{"formula": "AlSb", "sg": "F4̄3m, cubic", "experiment": "bulk modulus = 58 GPa (zincblende)", "xc": "PET-OMAD-S (machine-learned potential)", "bulk modulus [GPa]": 47}
{"formula": "SnS₂", "case": "atomically thin sheet, parallel-stacked bilayer with S directly above non-interfacial S", "xc": "PET-OMAD-S+D3(BJ) (machine-learned potential)", "binding energy per unit area between the two layers [J/m2]": 0.467}
{"formula": "MoTe₂", "case": "atomically thin sheet, bilayer, 180° twist, Te above a hollow site", "xc": "PBE", "ionization potential (IP) [eV]": 4.82}
{"formula": "Cs2CdPbBr6", "sg": "Fm-3m", "xc": "PBEsol", "calculated E_gap [eV]": 1.66}
{"formula": "Cu₃Se₂", "sg": "P4mm, tetragonal", "experiment": "Cu3Se2 (P-421m): volume = 17.54 Å³/atom (diffraction)", "xc": "PBE", "average volume per atom [A^3/atom]": 17.1}
{"formula": "Ti₂Cr₂CN₃", "sg": "Cmmm, orthorhombic", "case": "(1,1) superlattice", "xc": "revTPSS", "net spin moment [μB per atom]": 0.43}
{"formula": "CdF2", "case": "sheet, two layers, parallel, F over a deeper F", "xc": "HSE06", "E_vac − E_CBM [eV]": 4.86}
{"formula": "BaPtAl", "sg": "P-6m2", "xc": "PBE", "mean density of states in a window of roughly ±0.4 eV centred on E_F [states/eV per atom]": 0.788}